| crystal | symmetry | system | method | remark | result | lab value |
|---|---|---|---|---|---|---|
| SrMnZrN3 | P21/m | (010) surface, 9.9 Å film | HISS | - | net moment 0.39 μB per atom | - |
| OSc6Y2 | Fm-3m | B on the O site (B_{O}), 1 in 4 | r2SCAN meta-GGA | - | density of states within about 0.4 eV of the Fermi level 1.441 states/eV per atom | - |
| langasite-type Fe3O14SbSi2Sr3 | - | - | vdW-DF2 | not the ground state | largest spin moment on one atom 4.002 μB | ordered moment 4.31 μB (for Fe, 1.8 K, neutron powder diffraction) |
| VWAl | P3m1 | (11-20) surface, 6.5 Å film | DFT (PBEsol) | - | surface energy 2.69 J/m² | - |
| In2NNi6 | Fm-3m | - | r2SCAN+rVV10 | - | energy of formation -0.14 eV per atom | - |
| LaPdPt4 | P6/mmm | - | DFT (PBEsol) | - | elastic Debye temperature 289.2 K | - |
| O4VZr | C2/m | F on the O site (F_{O}) (site 2 of 4), 4.17% F | r2SCAN meta-GGA | - | theoretical gap between filled and empty levels 0.582 eV | - |
| H2INa | P21/m | 2D form, 3 layers | r2SCAN+D3(BJ) | - | ionization potential 6.17 eV | - |